Task: estimate the DFT-PBEsol result for a sheet of Al5GaSe6.
Answer: ΔHf -0.65 eV/atom

Q: What does optB88-vdW give for ScGaO3 (space group R-3) (remark: doubtful: it includes the strain energy of another functional's geometry)?
A: The ΔHf is -2.90 eV/atom.

Q: What does PET-OMat-S (machine-learned potential) give for In2Ga3P2As3 (space group Cm)?
A: The ΔHf is -0.30 eV/atom.

Q: What does DFT-r2SCAN give for D024 HfPd3?
A: The ΔHf is -0.89 eV/atom.
In experiments on HfPd3 (P63/mmc), the formation enthalpy is -354 kJ/mol (powder, direct synthesis calorimetry).

Q: What does MACE-MPA-0 (machine-learned potential) give for GaPO4 (space group C2221)?
A: The ΔHf is -2.31 eV/atom.
When GaPO4 (trigonal, P3121) is measured, the formation enthalpy is -1413 kJ/mol.

Task: estimate the SevenNet-0+D3(BJ) (machine-learned potential) result for a 2D form of BiSbTe3 (space group Cm) (layer number N = 1).
Answer: ΔHf -0.11 eV/atom

Task: estimate the DFT-PBE result for Sn2Ge3Si3 (space group Cm) (remark: doubtful: it includes the strain energy of another functional's geometry).
Answer: ΔHf 0.13 eV/atom

Task: estimate the WC result for ZrTiSi4 (space group F222) (remark: doubtful: it includes the strain energy of another functional's geometry).
Answer: ΔHf -0.62 eV/atom

Task: estimate the r²SCAN+D3(BJ)-ATM result for a 2D form of Pt3Se4S2 (space group R3) (layer number N = 1).
Answer: ΔHf -0.40 eV/atom

Q: What does DFT-PBE give for TiTaSi4 (space group F222)?
A: The ΔHf is -0.52 eV/atom.

Q: What does DFT-PBEsol give for α-cristobalite GeO2?
A: The ΔHf is -1.65 eV/atom.
As measured, GeO2 (amorphous) has a formation enthalpy of -1.855 eV/atom (298 K, glass).

Q: What does PET-MAD-S 1.6+D3(BJ) (machine-learned potential) give for a 2D form of Hf3ZrSSe7 (space group Cm) (layer number N = 1)?
A: The ΔHf is -1.51 eV/atom.

Q: What does DFT-PBE give for Cd3Hg2S4Se (space group R3m)?
A: The ΔHf is -0.45 eV/atom.

Q: What does DFT-PBEsol give for Li2HCl (space group R-3m)?
A: The ΔHf is -1.07 eV/atom.

Task: estimate the r²SCAN+D3(BJ) result for K4Sb3 (space group Cmcm) (remark: doubtful: it includes the strain energy of another functional's geometry).
Answer: ΔHf -0.56 eV/atom

Task: estimate the r²SCAN+rVV10 result for α-SnO (space group P4/nmm) (remark: doubtful: it includes the strain energy of another functional's geometry).
Answer: ΔHf -1.49 eV/atom
In experiments on it, the formation enthalpy is -68.4 kcal/mol (single crystal, 298 K).